Calculations on intermetallic Sc3Cu2Zn in P4/mmm with DFT-HSE06 yield a DOS near E_F (about ±0.2 eV) of 0.504 states/eV per atom.

Calculations on intermetallic PtNi3 in R-3m with MEAM (force field) yield a V/N of 12 Å^3/atom.

With r2SCAN+SOC, we obtain for Zr5Ru in Cmmm a computed band-gap energy of 0.0 eV.

Calculations on AuCu2Zn in P4/mmm with DFT-PBEsol yield an elastic constant C13 of 140.6 GPa, an elastic constant C33 of 185.6 GPa, an elastic constant C44 of 69.80 GPa, a ν_H of 0.367, a polycrystalline P-wave velocity of 4.220 km s⁻¹ and a transverse sound velocity v_t of the polycrystalline aggregate of 1.932 km s⁻¹.

With PBEsol+D3, we obtain for BiN2F5 in Immm (remark: doubtful: it relaxed to a cell whose proportions differ from the given one's by over 8%) a V/N of 15 Å^3/atom.

Calculations on CaZn2 in Fd-3m with r2SCAN+SOC yield a DOS near E_F (about ±0.2 eV) of 0.474 states/eV per atom.

Calculations on chalcopyrite AgAlS2 in I-42d (-1% uniaxial strain along [001]) with vdW-DF-C09 yield a V/N of 21 Å^3/atom. When unstrained AgAlS2 (I-42d) is measured, the volume is 20.80 Å³/atom (diffraction).

Calculations on MgZnSeTe in Cc with DFT-r2SCAN yield a V/N of 28 Å^3/atom.

Calculations on intermetallic TaW7 in P4/mmm with EAM (force field) yield an elastic constant C44 of 150.2 GPa, a ν_H of 0.288, a polycrystalline P-wave velocity of 5.068 km s⁻¹, a transverse sound velocity v_t of the polycrystalline aggregate of 2.763 km s⁻¹ and a θ_D from the mean sound velocity of 363.8 K.

Calculations on In4S4TeSe in Imm2 (+3% shear strain between [010] and [001]) with TPSSh yield a computed band-gap energy of 2.3 eV.

With DFT-r2SCAN, we obtain for Cd4HgSe2Te3 in Imm2 a hole effective mass m_h* harmonically averaged over directions of 0.160 m0.

With DFT-PBEsol, we obtain for ZnAl4Sb4S in R3m (under +3.38% shear between [0001] and [1-100]) a softest optical mode frequency at q = 0 (negative if unstable) of 35.60 cm^-1.

With DFT-HSE06, we obtain for Mg3ZnO4 in R-3m (-1.5% uniaxial strain along [0001], other dimensions held) a computed E_g (direct) of 5.387 eV.

With DFT-PBEsol, we obtain for indium gallium aluminum phosphide (In4GaAl3P8) in I-4m2 a softest optical mode frequency at q = 0 (negative if unstable) of 53.26 cm^-1.

With PET-OMAD-S (machine-learned potential), we obtain for intermetallic Ca2Ru in Fm-3m a V/N of 26 Å^3/atom.

Calculations on Sn4SiGe3 in R3m with DFT-r2SCAN yield a lattice parameter a of 4.307 Å, a lattice constant c of 42.56 Å, a crystal density of 5.252 g/cm^3 and an average nearest-neighbor distance of 2.591 Å.